Calculated properties

Q: What does PBEsol give for BaSrZr2O6 (Amm2) (+1.5% biaxial strain in the (100) plane)?
A: The hole mass (harmonic mean over directions) is 1.388 m_e, the energy relative to the unstrained cell is 6.017 meV/atom and the mean in-plane stress, positive in tension is 4.487 GPa.

Task: estimate the PBE result for CdZn$_5$S$_6$ (P3m1) (under biaxial strain of +3% in the (0001) plane).
Answer: hole mass (harmonic mean over directions) 0.519 m_e, energy relative to the unstrained cell 13.92 meV/atom and mean in-plane stress, positive in tension 3.538 GPa

Task: estimate the PBEsol result for cubic CsPbBr3 (Pm-3m) (+2.4% uniaxial strain along [110]).
Answer: hole mass (harmonic mean over directions) 0.138 m_e, energy relative to the unstrained cell 1.009 meV/atom and uniaxial stress, positive in tension 0.348 GPa
Experimentally, unstrained CsPbBr3 (Pnma) has a hole mass of 0.26 m_e (angle-resolved photoelectron spectroscopy).

Q: What does LDA give for HfS$_3$ (P2$_1$/m)?
A: The hole mass (harmonic mean over directions) is 0.615 m_e.

Q: What does PBEsol give for Al$_3$PAs$_2$ (Imm2) (uniaxial strain ∥ [010]: -0.5%)?
A: The hole mass (harmonic mean over directions) is 0.272 m_e, the energy relative to the unstrained cell is 0.206 meV/atom and the uniaxial stress, positive in tension is -0.563 GPa.

Q: What does MS2 give for a nanosheet of Zr$_2$Se$_3$S (ε$_{biax}$ = -3% in plane)?
A: The hole mass (harmonic mean over directions) is 0.191 m_e, the energy relative to the unstrained cell is 22.14 meV/atom and the mean in-plane stress, positive in tension is -2.904 N/m.

Task: estimate the rVV10 result for BiSbAs$_2$O$_8$ (Pm).
Answer: hole mass (harmonic mean over directions) 0.963 m_e, shear modulus (Hill average) 26.50 GPa, Young's modulus (Hill average) 67.02 GPa, Poisson's ratio (Hill average) 0.265 and longitudinal speed of sound in a polycrystal 3.850 km/s

Task: estimate the PBEsol result for BeZn$_3$S$_4$ (P3m1) (under biaxial strain of -2% in the (11-20) plane).
Answer: hole mass (harmonic mean over directions) 0.516 m_e, energy relative to the unstrained cell 7.370 meV/atom and mean in-plane stress, positive in tension -3.124 GPa

Task: estimate the PBEsol result for SnGeSi$_2$O$_8$ (C2) (under biaxial strain of +3.6% in the (001) plane).
Answer: hole mass (harmonic mean over directions) 3.528 m_e, energy relative to the unstrained cell 3.116 meV/atom and mean in-plane stress, positive in tension 1.190 GPa

Q: What does TPSS give for Hg2Mg3S4Se (R3m) (+2% biaxial strain in the (0001) plane)?
A: The hole mass (harmonic mean over directions) is 0.242 m_e.

Q: What does PBEsol give for CuLaC$_2$O$_6$ (R-3) (remark: doubtful)?
A: The hole mass (harmonic mean over directions) is 4.292 m_e.

Task: estimate the PBE result for NaLaHf$_2$O$_6$ (I-42m).
Answer: hole mass (harmonic mean over directions) 1.225 m_e

Q: What does r²SCAN give for YSc2N3 (Immm)?
A: The hole mass (harmonic mean over directions) is 0.363 m_e.

Task: estimate the PBE result for Cs$_2$PbSnCl$_6$ (P4/mmm).
Answer: hole mass (harmonic mean over directions) 0.164 m_e

Q: What does r²SCAN give for Ca$_2$BiTaO$_6$ (I4/m)?
A: The hole mass (harmonic mean over directions) is 0.466 m_e.

Q: What does mBJ give for KLaTi$_2$O$_6$ (Pmm2) (remark: doubtful)?
A: The hole mass (harmonic mean over directions) is 1.504 m_e.